Simulation summary

rock-salt niobium(IV) carbide
functional: GGA-PBEsol
volume: 11 Å³/atom
measured: volume = 11.16 Å³/atom (diffraction)

Rb4Si2GeCS2 in Cm, +1.6% uniaxial strain along [100]
functional: PBE+D3
mean electron mass: 0.26 m_e

AgBiS<sub>2</sub> (silver bismuth disulfide) in R-3m
functional: PBE0@PBE
theoretical smallest direct gap: 2.308 eV

defect chalcopyrite mercury thiogallate
functional: GGA-PBEsol
lattice constant a: 5.511 Å
lattice constant c: 10.23 Å
density: 5.005 g/cm³
mean distance to the nearest neighbour: 2.322 Å
shortest distance from Ga to its first shell of neighbours: 2.286 Å
longest distance from Ga to its first shell of neighbours: 2.288 Å
measured: a = 5.507, c = 10.23 Å (defect chalcopyrite, 298 K), density = 4.9 g/cm³